Computed values

PdF₄ in Cmce, nanosheet, 1-layer-thick film / MS1 (remark: doubtful: it includes the strain energy of another functional's geometry) / formation energy -1.16 eV/atom
Ca4AgAu2Bi in R-3m / r²SCAN / calculated band gap 0.00 eV
InSr₃O in Pm3̄m / r²SCAN / volume 28.2 Å³/atom
ZnCu₄La₅ (101) in P4/mmm, 7.1 Å thick / PBEsol (remark: doubtful) / density of states within about 0.2 eV of the Fermi level 1.073 states/eV per atom
Ni₅Ge₃ in P6₃/mcm / AM05 / density of states within about 0.4 eV of the Fermi level 0.420 states/eV per atom
CaCs₂Cl₂I₂ (100) in I4/mmm, 8.1 Å thick / PBEsol / ionization energy 5.21 eV
CuHf₄Si in P4/mcc, Y dopant on a Hf site (Y(Hf)), substituted fraction x = 1/16 / PBEsol / density of states within about 0.4 eV of the Fermi level 0.967 states/eV per atom
TiSe₂ in Fd3̄m / optB86b-vdW / calculated band gap 0.00 eV; vs experimental value: TiSe2 (P-3m1): band gap 0.07 eV
ZrCaO₃ in R3̄, N dopant on an O site (N(O)), substituted fraction x = 1/18 / HSE06 / calculated widest gap near the Fermi level 2.981 eV / calculated gap between filled and empty levels 2.447 eV / net spin moment of the cell 1 μB / largest spin moment on one atom 0.543 μB
ZrHf₂Mg (110) in P4mm, 10.9 Å thick / rev-vdW-DF2 / density of states within about 0.2 eV of the Fermi level 1.198 states/eV per atom
Zn₄Ca₃ (010) in Immm, 4.4 Å thick / HSE06 / calculated band gap 0.00 eV
AlPtHf (101̄0) in P6̄2m, 6.1 Å thick / HSE06 / work function 4.03 eV
ordered Sn₀.₅Ge₀.₀₆₂₅Si₀.₄₃₇₅ in P4̄, neutral Sn vacancy (V(Sn)) (site 1 of 4), 32 atoms/cell / r²SCAN / mean outward shift of the defect site's first shell of neighbours 0.081 Å / largest shift of a host atom 0.118 Å
CuGeAsSe (112̄0) in R3m, 7.9 Å thick / LDA / electron affinity 4.95 eV
Ni₆YGe₆ in P3̄1m, neutral Ni vacancy (V(Ni)), vs. pure elements, 39 atoms/cell / PBEsol / formation energy 1.08 eV
AlGa₂ (001) in P4/mmm, 6.1 Å thick / r²SCAN / density of states within about 0.2 eV of the Fermi level 0.429 states/eV per atom
InIr₄Se₈ in F4̄3m / PET-MAD-S 1.6 (machine-learned potential) / shear modulus (Hill average) 26.01 GPa / Young's modulus (Hill average) 67.76 GPa / elastic constant C11 82.05 GPa / elastic constant C12 44.75 GPa / elastic constant C44 32.51 GPa / Poisson's ratio (Hill average) 0.302
Pb₂As₃O₆Br in P2₁/m, Si dopant on an As site (Si(As)) (site 1 of 3), substituted fraction x = 1/12 / r²SCAN / substitution energy -1.27 eV
Sn₂Y₂La₂O in I4/mmm, neutral O self-interstitial (Oᵢ), vs. pure elements, 35 atoms/cell / MS0 (remark: doubtful: it includes the strain energy of another functional's geometry) / formation energy -4.98 eV
VHf₂N₃ (101̄0) in P3̄m1, 5.4 Å thick / HSE06 (remark: doubtful: it includes the strain energy of another functional's geometry) / surface energy 2.22 J/m2
SrSn2Te3 in Pmc21, (110) surface, 12.1 Å film / r²SCAN / electron affinity 3.29 eV
CdHg3S2SeTe in Amm2 / r2SCAN+D3(BJ) (remark: doubtful: it includes the strain energy of another functional's geometry) / energy of mixing from Cd4S2SeTe and Hg4S2SeTe in the Amm2 structure 10.07 meV/atom
Cu3AsS4 in P-43m, V substituting for Cu, 1 in 12 / optPBE-vdW / density of states within about 0.4 eV of the Fermi level 0.344 states/eV per atom
InRh₄Ca₂Sb₃ in P4̄m2, neutral Sb vacancy (V(Sb)) (5-fold site), vs. pure elements, 30 atoms/cell / r²SCAN / formation energy 3.72 eV
orthorhombic InLaO₃ in Pnma, Si dopant on an In site (Si(In)), substituted fraction x = 1/8 / r2SCAN+rVV10 / calculated widest gap near the Fermi level 3.345 eV / calculated gap between filled and empty levels 0.000 eV
CoFe₆, film with its surfaces parallel to the (112̄0) planes, thickness ≈ 10 Å, indexed as {321} in the underlying cubic cell, Al substituted for the outermost Fe / HSE06 / density of states within about 0.2 eV of the Fermi level 0.329 states/eV per atom / spin polarisation near the Fermi level -22.91 % / largest spin moment on one atom 3.054 μB
In2AsSb in P4/nmm, N substituting for As, 1 in 8 / PET-MAD-S 1.6 (machine-learned potential) / substitution energy 2.07 eV
PbBiO2Cl in Cmcm, (110) surface, 20.4 Å film / r²SCAN / surface energy 0.43 J/m2
Cu₃Pt₂Mo₃ in P4̄m2, Ga dopant on a Pt site (Ga(Pt)) (next to 8 Cu and 4 Mo), substituted fraction x = 1/8 / PBEsol / substitution energy 0.62 eV
TlYSSe (112̄0) in P6₃mc, 6.0 Å thick / HISS / calculated band gap 2.74 eV
Al₃CuNiCo in P4mm / r²SCAN / density of states within about 0.4 eV of the Fermi level 0.297 states/eV per atom / spin polarisation near the Fermi level 9.66 % / largest spin moment on one atom 0.678 μB
L21 AlRu₂Nb, Mg dopant on an Al site (Mg(Al)), substituted fraction x = 1/8 / PBEsol / substitution energy 1.59 eV